Simulation summary

According to PBEsol, trigonal Nb4BCO2 in P-3m1 has a mean atomic volume of 11.4 Å³ per atom. According to PET-OMAD-S (machine-learned potential), rhombohedral ordered Al0.5In1.5O3 in R3 ((10-10) biaxial strain, ε = -1%) has a mean atomic volume of 11.4 Å³ per atom. According to PBE, PdAu5Sn2 in Pmm2 has a mean atomic volume of 19.0 Å³ per atom. According to PBE+D3(BJ), TiPb2S6 in P-3m1 (-1.5% biaxial strain in the (0001) plane) has a lattice parameter along the a axis of 3.628 Å, a unit cell dimension c of 17.07 Å, a theoretical density of 5.587 g/cm³, a mean NN distance of 2.587 Å, a minimum distance from Pb to its nearest neighbors of 2.644 Å and a maximum distance from Pb to its first-shell neighbors of 2.647 Å. At the WC level, rhombohedral VTiCN in R3m (+2.4% uniaxial deformation along [0001]) shows a DOS near EF (about ±0.2 eV) of 0.425 states/eV per atom and an average Fermi velocity of 4.123 10⁵ m/s. According to optB88-vdW, BaCaTi2O6 in Fm-3m (+1.5% biaxial strain in the (111) plane, other dimensions held) (remark: doubtful: the result may have an error that comes from the set-up or the analysis) has an effective mass of electrons of 0.59 m₀. At the PBE+D4 level, wurtzite BN ((0001) biaxial strain, ε = +1.2%) shows a calculated band-gap energy of 5.28 eV. Experiment gives unstrained BN (phase not stated) a band gap of 6.0 eV. According to rev-vdW-DF2, Al3B5N8 in Pmm2 (at 0.5 GPa) has a lattice parameter along the a axis of 5.450 Å, a b-axis length of 6.152 Å, a unit cell dimension c of 4.825 Å, a theoretical density of 2.536 g/cm³, a mean NN distance of 1.518 Å and a minimum distance from B to its nearest neighbors of 1.388 Å. According to PBEsol, monoclinic Mo6C5 in C2/m has an E_form of -0.03 eV per atom. At the PBEsol level, a 2D form of ordered Mo0.5W0.5S2 (in-plane strain: +3%, biaxial) shows a conduction band minimum below the vacuum level of 4.50 eV. According to r²SCAN, MnP-type PdSi has a mean atomic volume of 14.8 Å³ per atom. As measured, PdSi (Pnma) has a volume of 14.65 Å³/atom (diffraction). According to PBEsol, tetragonal TaVSe5 in I4mm (at a pressure of 1 GPa) has a ΔV/V0 of -2.185 %. At the MACE-MPA-0 (machine-learned potential) level, cubic HgFeAl4Se8 in F-43m shows an incompressibility of 64 GPa. According to SevenNet-0 (machine-learned potential), Ti6TaVC4 in Cm has a lowest optical phonon frequency at Γ (imaginary shown as negative) of 123.0 1/cm. According to SevenNet-l3i5 (machine-learned potential), monoclinic TiWO4 in Pc (remark: without LO-TO splitting) has a highest optical phonon frequency at Γ of 684 1/cm. At the LDA level, Pd3In4 in I4/mmm shows a DOS near EF (about ±0.2 eV) of 0.255 states/eV per atom. According to rev-vdW-DF2, orthorhombic NiSBr in Pmmn has an E_form of -0.52 eV per atom. According to SCAN, orthorhombic ordered W1.5Mo0.5Ru in Amm2 has a DOS near EF (about ±0.2 eV) of 0.745 states/eV per atom. According to PET-OMAD-S (machine-learned potential), simple cubic Si has a VRH shear modulus G of 39.27 GPa, a polycrystalline Young's modulus (Hill) of 104.1 GPa, a c11 of 240.6 GPa, a c12 of 28.64 GPa, a c44 of 17.18 GPa and a Voigt-Reuss-Hill Poisson ratio ν_VRH of 0.325. In experiments on Si (Fd-3m), the Young's modulus is 163 GPa (single crystal, listed for {111} crack plane) and the Poisson's ratio is 0.22 (298 K). In experiments on Si (diamond, Fd-3m), the shear modulus is 67 GPa (298 K, in the (111) plane). At the PBE+U level, tetragonal Ca2TiTaO6 in P4/mmm shows a DOS near EF (about ±0.2 eV) of 0.216 states/eV per atom. At the SevenNet-l3i5+D3(BJ) (machine-learned potential) level, AsF5 in I4/m (at 1.5 GPa) shows a mean atomic volume of 12.6 Å³ per atom. As measured, AsF5 (P63/mmc) at ambient pressure has a volume of 15.42 Å³/atom (diffraction). According to GLLB-SC, monoclinic ordered Hf0.25Zr0.25Ti0.5O2 in Pm has an effective mass of electrons of 1.36 m₀. At the HSE06 level, cubic NaGeI3 in Pm-3m shows a calculated minimum direct band gap of 0.341 eV. At the LDA level, α-quartz SiO2 in P3_221 shows a VRH shear modulus G of 41.75 GPa, a polycrystalline Young's modulus (Hill) of 97.93 GPa, a c11 of 88.35 GPa, a c12 of 24.80 GPa and a c13 of 25.58 GPa. When it is measured, the shear modulus is 44.3 GPa (295 K, Voigt-Reuss-Hill average of measured elastic constants), the Young's modulus is 76 GPa (quartz, single crystal, whisker, tensile along whisker axis), the C11 is 86.74 GPa (alpha quartz, single crystal), the C12 is 7 GPa (α quartz, single crystal, constant electric field) and the C13 is 11.8 GPa (at 303 K, by resonant ultrasound spectroscopy, on single crystals).